Computed values

Q: What does GGA-PBEsol give for IrSiP in No. 31 (biaxial ε∥ = -0.75%, (010) plane)?
A: The cell volume per atom is 15 Å³ per atom.

Task: estimate the GGA-PBEsol result for Ga6BN2As5 in Cm.
Answer: cell volume per atom 18 Å³ per atom

Q: What does r²SCAN give for Sc2Bi2TeSe in P4mm?
A: The average DOS within approximately ±0.2 eV of the Fermi level is 0.129 states/eV per atom.

Q: What does GGA-PBEsol give for ordered SrPbSi0.5Ge0.5 in No. 74?
A: The cell volume per atom is 29 Å³ per atom.

Task: estimate the RS-DDH result for Sr3Al3Si2SbO14 in No. 150 (biaxial ε∥ = +1.5%, (0001) plane).
Answer: calculated lowest direct band-gap energy E_dir 7.401 eV

Q: What does r²SCAN give for copper cadmium germanium sulfide (Cu2CdGeS4) in No. 1?
A: The cell volume per atom is 20 Å³ per atom.
Experiment gives Cu2CdGeS4 (Pmn21) a volume of 19.85 Å³/atom (diffraction).

Task: estimate the SevenNet-0 (machine-learned potential) result for Cr2Ru5Rh5 in No. 99 (62% unlike-species pairs, P4mm ordering).
Answer: enthalpy of formation 0.1 eV atom⁻¹

Q: What does HSE give for Sr2Bi2S7 in No. 74 (remark: doubtful: it includes the strain energy of another functional's geometry)?
A: The enthalpy of formation is -0.7 eV atom⁻¹.

Q: What does r²SCAN give for TiFe3In2 in No. 123 (remark: doubtful)?
A: The net magnetization is 1.1 μB/atom.

Q: What does r²SCAN+D3(BJ) give for 4Hc-tantalum diselenide?
A: The cell volume per atom is 22 Å³ per atom.
Measurements on it find a volume of 21.75 Å³/atom (diffraction).

Q: What does r²SCAN give for Cu2SiSe4 in No. 121?
A: The enthalpy of formation is -0.3 eV atom⁻¹.

Task: estimate the GGA-PBEsol result for NpH3 in P-3m1 (+2.4% biaxial strain in the (0001) plane) (remark: doubtful).
Answer: strain energy per atom 7.018 meV atom⁻¹

Task: estimate the r²SCAN result for PtSi2 in No. 58.
Answer: bulk modulus 161 GPa

Task: estimate the r²SCAN+D3(BJ) result for C2H6Mg in No. 14.
Answer: cell volume per atom 8 Å³ per atom

Task: estimate the WC result for B2PAs in No. 160 (biaxial ε∥ = +1.2%, (10-10) plane).
Answer: CBM effective mass 0.30 m0

Task: estimate the WC result for In3Te2 in No. 166 (pressure: 1 GPa).
Answer: average DOS within approximately ±0.2 eV of the Fermi level 0.345 states/eV per atom